DFT results

PBEsol predicts that TaMoCo3Al3 [Pmm2, #25] has a ΔHf of -0.17 eV per atom.
HSE06 predicts that Cu3As2O8 [P-1, #2] (remark: not the ground state) has a ΔHf of -1.06 eV per atom. As measured, Cu3As2O8 (P21/c) has a formation enthalpy of -1522.6 kJ/mol (298 K).
mBEEF gives CdPb3Se2Te2 [R3m] (remark: doubtful: it includes the strain energy of another functional's geometry) a ΔHf of -0.44 eV per atom.
r2SCAN predicts that HgZn3S4 [Amm2, #38] (ordered, space group Ima2) has a ΔHf of -0.76 eV per atom.
PET-OMat-S (machine-learned potential) gives CaNi2Pd2In6 [Amm2] a ΔHf of -0.34 eV per atom.
LDA predicts that RbTlZn2As2 [P-3m1] (remark: doubtful: it includes the strain energy of another functional's geometry) has a ΔHf of -0.23 eV per atom.
PET-OMAD-S+D3(BJ) (machine-learned potential) predicts that BiAsTe3 [C2/m] has a ΔHf of -0.09 eV per atom.
HSE06 predicts that Ti4MoGeSi2 [Cmmm, #65] (remark: doubtful: it includes the strain energy of another functional's geometry) has a ΔHf of -0.53 eV per atom.
PET-MAD-S 1.6 (machine-learned potential) predicts that BaAlGeF [P4/nmm, #129] has a ΔHf of -1.91 eV per atom.
r2SCAN gives V4MoGe3 [I4/mcm] a ΔHf of -0.34 eV per atom.
RPA@r²SCAN predicts that HfNi2Zn [P4/mmm, #123] has a ΔHf of -0.34 eV per atom.
HSE06 gives Fe2AlS2 [I4/mmm, #139] (remark: doubtful: it includes the strain energy of another functional's geometry) a ΔHf of 0.41 eV per atom.
rVV10 gives Au2Ge3 [P63/mmc, #194] a ΔHf of 0.09 eV per atom.
RPA@r²SCAN gives TiGeO4 [I-4m2, #119] a ΔHf of -2.46 eV per atom.
RPA@PBEsol predicts that CrMn2Pd [Fm-3m, #225] (remark: doubtful: it includes the strain energy of another functional's geometry) has a ΔHf of -0.07 eV per atom.
PBEsol predicts that Co2As [I4/mmm, #139] has a ΔHf of -0.17 eV per atom. In experiments on Co2As (phase not stated), the formation enthalpy is -39.7 kJ/mol (298.15 K).
RPA@r²SCAN predicts that TaC [Cmcm, #63] has a ΔHf of -0.33 eV per atom. Experiment gives TaC (Fm-3m) a formation enthalpy of -0.7442 eV/atom (298 K).
PBEsol gives CeFeGe2 [Cmcm] a ΔHf of -0.55 eV per atom.
PBEsol predicts that LuTaO4 [Cmc21, #36] has a ΔHf of -3.22 eV per atom.
MACE-MPA-0 (machine-learned potential) predicts that CdFeRh4Al2 [P4/mmm, #123] has a ΔHf of -0.56 eV per atom.
MACE-MPA-0 (machine-learned potential) gives Nb2AgTe4 [P3m1, #156] (remark: doubtful: it includes the strain energy of another functional's geometry) a ΔHf of -0.35 eV per atom.
PET-OMAD-S (machine-learned potential) gives Cd2Pb3SnS6 [P3m1] a ΔHf of -0.52 eV per atom.
r2SCAN predicts that ZnIn4P4S [R3m, #160] has a ΔHf of -0.46 eV per atom.
PET-OMat-S (machine-learned potential) gives V5W3Pd4 [I4mm, #107] (I4mm ordering, 50% unlike pairs) a ΔHf of -0.04 eV per atom.
SevenNet-l3i5 (machine-learned potential) predicts that UNiGa [P-62m] has a ΔHf of -0.31 eV per atom.
PBEsol+D3(BJ) predicts that Rb2In2As2O [C2/m, #12] has a ΔHf of -0.77 eV per atom.
PBEsol predicts that LuIn3C3 [P63/mmc, #194] has a ΔHf of 0.49 eV per atom.
AM05 gives SrCl2 [P63/mmc, #194] a ΔHf of -2.62 eV per atom. In the lab, SrCl2 (cubic, Fm-3m) shows a formation enthalpy of -828.9 kJ/mol, or -2.864 eV/atom (298 K).
r²SCAN+rVV10 predicts that MnNi6Cu [P4/mmm, #123] has a ΔHf of -0.08 eV per atom.
PBEsol predicts that Fe5Ge7 [I4mm] has a ΔHf of -0.14 eV per atom.
BLYP gives CsCdCl2Br [P4/mmm, #123] a ΔHf of -1.61 eV per atom.
PBEsol predicts that Bi2Se3 [R-3, #148] has a ΔHf of -0.32 eV per atom. In experiments on Bi2Se3 (R-3m), the formation enthalpy is -139 kJ/mol (at 298 K, by electromotive force measurements).